DFT results

| Compound | Symmetry | Functional | Result | observed |
|---|---|---|---|---|
| monoclinic BiZnCl$_{5}$ | C2/c, No. 15 | r2SCAN+rVV10 | field gradient Vzz (Bi) -6.19 ×10²¹ V/m²; field gradient's asymmetry (Bi) 0.59; quadrupole coupling size (Bi) 63.2 MHz; highest NQR line (Bi) 10.2 MHz; field gradient Vzz (Zn) -2.09 ×10²¹ V/m²; field gradient's asymmetry (Zn) 0.36 | - |
| trigonal CoRuAsO$_{6}$ | P$\bar{3}$1c, No. 163 | r2SCAN+U | electron mass (in the ab plane) 1.6 m_e; electron mass (along c) 23 m_e | - |
| monoclinic CuPtSe$_{3}$ | C2/m, No. 12 | r²SCAN | mean Bader basin volume (Cu) 14.4 Å³; mean Bader basin volume (Pt) 17.6 Å³; mean Bader basin volume (Se) 23.1 Å³ | - |
| monoclinic PbRhH$_{2}$F$_{8}$ | C2/m, No. 12 | r2SCAN+rVV10 | magnetic moment 0.00 μB/atom | - |
| C7H14AgF3O3S4Si | P21 | r2SCAN+rVV10 | gap slope with pressure -46.3 meV/GPa; calculated gap slope with log volume 0.51 eV; calculated least direct gap slope with log volume 0.74 eV; hydrostatic bulk modulus 10.9 GPa | - |
| monoclinic SrAg$_{3}$Au$_{9}$ | C2/m, No. 12 | r²SCAN | formation energy -0.21 eV/atom | - |
| Sr3RuN3 | Cmcm | r²SCAN | volume 18.4 Å³/atom | - |
| Ca2ZrVO6 | P21/c | r2SCAN+U shifted to the HSE06 gap | refractive index at 589 nm (at 23° from a) 2.21; refractive index at 589 nm (at 11° from c) 2.27; refractive index at 589 nm (along b) 2.28 | - |
| tetragonal La$_{5}$Al$_{2}$As | I4/mcm, No. 140 | r²SCAN | bulk modulus 49 GPa | - |
| LiInTe2 | Pna21 | r2SCAN+rVV10 | mean Bader charge (Li) 0.87 e; mean Bader charge (In) 0.86 e; mean Bader charge (Te) -0.87 e | - |
| YPd2Sn2 | P4/nmm | r²SCAN | states at Fermi level with spin-orbit coupling 0.49 per eV per atom | - |
| rhombohedral Mg$_{3}$MnI$_{8}$ | R$\bar{3}$m, No. 166 | r2SCAN+U+rVV10 | electrons per atom (filled shells, Mn 3d) 5.3; band centre from the valence band top (filled shells, Mn 3d) -3.81 eV; electrons per atom (filled shells, I 5p) 5.6; band centre from the valence band top (filled shells, I 5p) -1.86 eV | - |
| tetragonal Sc$_{2}$FeAu | P4/mmm, No. 123 | r²SCAN | magnetisation 0.17 T; spin polarisation at Fermi level -33 % | - |
| ε-gallium telluride | - | r2SCAN+rVV10 | bulk modulus 26 GPa | GaTe (C2/m): bulk modulus = 36.1 GPa (high-pressure diffraction) |
| monoclinic C$_{11}$H$_{16}$ClN$_{5}$O$_{2}$ | Cc, No. 9 | r2SCAN+rVV10 | nearest neighbours (C–H) 1.08 Å; nearest neighbours (C–N) 1.31 Å; nearest neighbours (C–O) 1.42 Å; nearest neighbours (C–Cl) 1.75 Å | - |
| C12H12O3S | P-1 | r2SCAN+rVV10 | energy above hull 165 meV/atom; cohesive energy 4.97 eV/atom; density 1.46 g/cm³ | - |
| monoclinic CaCoN$_{3}$ | C2/m, No. 12 | r²SCAN | elastic constant (C44) 12.2 GPa; elastic constant (C55) 16.4 GPa; elastic constant (C66) 10.2 GPa; elastic constant (C15) 2.9 GPa; elastic constant (C25) -2.9 GPa; elastic constant (C35) -11.2 GPa | - |
| Zr4RhGe | I422 | r²SCAN | volume 19.8 Å³/atom | - |
| La12ZrCo7 | R-3 | r²SCAN | mean Bader basin volume (La) 31.9 Å³; mean Bader basin volume (Zr) 15.5 Å³; mean Bader basin volume (Co) 22.9 Å³ | - |
| orthorhombic SrIn$_{4}$S$_{7}$ | Pmmn, No. 59 | r2SCAN+rVV10 | electron effective mass 0.29 m_e | - |
| rhombohedral HgSbI$_{3}$ | R$\bar{3}$, No. 148 | r2SCAN+rVV10 | energy above hull 122 meV/atom; cohesive energy 1.78 eV/atom; density 5.38 g/cm³; formation energy with spin-orbit coupling -0.170 eV/atom | - |
| cubic AgPtO$_{3}$ | Fd$\bar{3}$m, No. 227 | r²SCAN | absorption of a small sphere in water (400 to 700 nm) 5.2 μm²/μm³; absorption of a small sphere in water (700 to 1350 nm) 10 μm²/μm³ | - |
| tetragonal K$_{2}$FeGeTe$_{4}$ | I$\bar{4}$2m, No. 121 | r2SCAN+rVV10 | hole mass (in the ab plane) 14 m_e; hole mass (along c) 0.38 m_e | - |
| monoclinic C$_{16}$H$_{36}$Ag$_{2}$N$_{4}$O$_{5}$ | C2, No. 5 | r2SCAN+rVV10 | electron effective mass 1.90 m_e | - |
| orthorhombic TaCoP$_{2}$ | Pnma, No. 62 | r²SCAN | states at the Fermi level per eV per atom of its element (Ta 5d) 0.49; states at the Fermi level per eV per atom of its element (Co 3d) 0.80; states at the Fermi level per eV per atom of its element (P 3p) 0.16 | - |
| tetragonal Y$_{2}$Cu$_{4}$AlSi$_{3}$ | P$\bar{4}$m2, No. 115 | r²SCAN | states at the Fermi level 0.29 per eV per atom | - |
| tetragonal PtAl$_{4}$Si | P4/mmm, No. 123 | r²SCAN | states at Fermi level with spin-orbit coupling 0.24 per eV per atom; cohesive energy with spin-orbit coupling 4.53 eV/atom | - |
| orthorhombic NpNF | Pmmn, No. 59 | r²SCAN | energy above hull 0.0 meV/atom; cohesive energy 6.12 eV/atom; density 10.33 g/cm³; formation energy with spin-orbit coupling -2.767 eV/atom | - |
| tetragonal La$_{2}$TaPt$_{3}$Si$_{4}$ | P$\bar{4}$m2, No. 115 | r²SCAN | electrons per atom (filled shells, Pt 5d) 8.9; band centre from the Fermi level (filled shells, Pt 5d) -4.37 eV; electrons per atom (filled shells, Si 3p) 2.8; band centre from the Fermi level (filled shells, Si 3p) -3.70 eV | - |
| Sc2MoC2 | C2/c | r²SCAN | field gradient Vzz (Mo) -11.6 ×10²¹ V/m²; field gradient's asymmetry (Mo) 0.41; quadrupole coupling size (Mo) 6.19 MHz; highest NQR line (Mo) 1.80 MHz; field gradient Vzz (C) 1.10 ×10²¹ V/m²; field gradient's asymmetry (C) 0.77 | - |
| tetragonal Ti$_{2}$Ta$_{2}$Ir | I4/mmm, No. 139 | r²SCAN | volume 16.4 Å³/atom | - |
| Pd15PtSn4 | P4/mmm | r²SCAN | permittivity at 633 nm (ε1) -6.8; permittivity at 633 nm (ε2) 28 | - |